Simulation summary

Q: What does DFT-PBEsol give for AuAg₂In [P3m1, #156]?
A: The elastic constant C13 is 92.71 GPa, the elastic constant C33 is 164.7 GPa, the elastic constant C44 is 33.37 GPa, the Drude plasma energy (mean over directions) is 6.824 eV, the Drude plasma energy (in the basal plane) is 6.549 eV and the Drude plasma energy (along c) is 7.344 eV.

Task: estimate the DFT-PBEsol result for calcite-type indium borate.
Answer: elastic constant C13 115.1 GPa, elastic constant C33 188.9 GPa, elastic constant C44 67.86 GPa, Poisson's ratio (Hill average) 0.311, longitudinal speed of sound in a polycrystal 6.930 km/s and transverse speed of sound in a polycrystal 3.627 km/s

Task: estimate the DFT-PBEsol result for BPSe₄ [I-4, #82].
Answer: elastic constant C13 28.08 GPa, elastic constant C33 50.83 GPa, elastic constant C44 33.34 GPa, Poisson's ratio (Hill average) 0.225, longitudinal speed of sound in a polycrystal 3.582 km/s and transverse speed of sound in a polycrystal 2.134 km/s

Task: estimate the DFT (r2SCAN) result for TiTaCN [P4/mmm].
Answer: elastic constant C13 136.8 GPa, elastic constant C33 698.3 GPa, elastic constant C44 180.8 GPa, Drude plasma energy (mean over directions) 7.698 eV, Drude plasma energy (in the basal plane) 7.758 eV and Drude plasma energy (along c) 7.578 eV

Task: estimate the DFT-PBEsol result for NbMo₂ [I4/mmm, #139].
Answer: elastic constant C13 154.0 GPa, elastic constant C33 422.8 GPa, elastic constant C44 86.36 GPa, Drude plasma energy (mean over directions) 7.455 eV, Drude plasma energy (in the basal plane) 7.699 eV and Drude plasma energy (along c) 6.940 eV

Q: What does DFT-PBEsol give for Al4SbAs3 [I-42m]?
A: The elastic constant C13 is 50.40 GPa, the elastic constant C33 is 98.90 GPa, the elastic constant C44 is 46.77 GPa, the Poisson's ratio (Hill average) is 0.271, the Vickers hardness (empirical estimate) is 5.454 GPa and the longitudinal speed of sound in a polycrystal is 5.452 km/s.

Experimentally, CdSe (P63mc) has a C13 of 39.3 GPa (hexagonal, point group 6mm, single crystal), a C33 of 83.6 GPa (single crystal, 298 K), a C44 of 13.2 GPa (at room temperature, on a single crystal), a Poisson's ratio of 0.37, a longitudinal speed of sound of 3.63 km/s and a transverse speed of sound of 1.54 km/s (300 K).
Q: What does DFT-PBEsol give for wurtzite CdSe [P63mc]?
A: The elastic constant C13 is 38.03 GPa, the elastic constant C33 is 82.37 GPa, the elastic constant C44 is 12.69 GPa, the Poisson's ratio (Hill average) is 0.370, the longitudinal speed of sound in a polycrystal is 3.576 km/s and the transverse speed of sound in a polycrystal is 1.623 km/s.

Task: estimate the DFT-PBEsol result for TiSiC₂ [P-4m2, #115].
Answer: elastic constant C13 138.6 GPa, elastic constant C33 300.9 GPa, elastic constant C44 47.11 GPa, Poisson's ratio (Hill average) 0.363, longitudinal speed of sound in a polycrystal 8.627 km/s and transverse speed of sound in a polycrystal 3.994 km/s

Task: estimate the DFT-PBEsol result for zinc silicon nitride [R3m, #160].
Answer: elastic constant C13 97.32 GPa, elastic constant C33 371.3 GPa, elastic constant C44 76.81 GPa, Poisson's ratio (Hill average) 0.287, longitudinal speed of sound in a polycrystal 8.017 km/s and transverse speed of sound in a polycrystal 4.384 km/s

Task: estimate the DFT-PBEsol result for InGaN₂ [P3m1, #156].
Answer: elastic constant C13 93.63 GPa, elastic constant C33 309.4 GPa, elastic constant C44 59.84 GPa, Poisson's ratio (Hill average) 0.301, Vickers hardness (empirical estimate) 10.77 GPa and longitudinal speed of sound in a polycrystal 6.154 km/s

Q: What does DFT-PBEsol give for In₂AlN₃ [P-3m1, #164] (uniaxial strain ε = -2.4% along [0001])?
A: The elastic constant C13 is 118.9 GPa, the elastic constant C33 is 431.3 GPa, the elastic constant C44 is 126.2 GPa, the energy relative to the unstrained cell is 7.834 meV/atom, the uniaxial stress, positive in tension is -9.255 GPa and the Poisson's ratio (Hill average) is 0.261.

Q: What does DFT-PBEsol give for WMoCSi [P3m1, #156]?
A: The elastic constant C13 is 194.8 GPa, the elastic constant C33 is 569.8 GPa, the elastic constant C44 is 223.8 GPa, the Drude plasma energy (mean over directions) is 3.987 eV, the Drude plasma energy (in the basal plane) is 3.540 eV and the Drude plasma energy (along c) is 4.756 eV.

Measurements on Cd (P63/mmc) find a C13 of 38.3 GPa (hcp, single crystal, 298 K), a C33 of 50.9 GPa and a C44 of 18.5 GPa (hexagonal, single crystal, 293 K, isothermal).
Task: estimate the DFT-PBEsol result for hcp cadmium [P6₃/mmc, #194] (remark: doubtful: the k-mesh, or the interpolation on it, may be too coarse).
Answer: elastic constant C13 54.90 GPa, elastic constant C33 57.28 GPa, elastic constant C44 9.81 GPa, Drude plasma energy (mean over directions) 8.169 eV, Drude plasma energy (in the basal plane) 7.619 eV and Drude plasma energy (along c) 9.170 eV

Q: What does DFT-PBEsol give for HfSiC₂ [P3m1, #156]?
A: The elastic constant C13 is 133.3 GPa, the elastic constant C33 is 237.7 GPa, the elastic constant C44 is 45.26 GPa, the Poisson's ratio (Hill average) is 0.338, the longitudinal speed of sound in a polycrystal is 5.887 km/s and the transverse speed of sound in a polycrystal is 2.911 km/s.

Task: estimate the DFT-PBEsol result for TaIrCu₂ [P4/mmm, #123].
Answer: elastic constant C13 184.8 GPa, elastic constant C33 237.0 GPa, elastic constant C44 80.70 GPa, Poisson's ratio (Hill average) 0.382, longitudinal speed of sound in a polycrystal 4.479 km/s and transverse speed of sound in a polycrystal 1.956 km/s

Q: What does DFT-PBEsol give for ScAuC [P6₃mc, #186]?
A: The elastic constant C13 is 96.05 GPa, the elastic constant C33 is 145.7 GPa, the elastic constant C44 is 77.08 GPa, the Poisson's ratio (Hill average) is 0.324, the longitudinal speed of sound in a polycrystal is 4.564 km/s and the transverse speed of sound in a polycrystal is 2.327 km/s.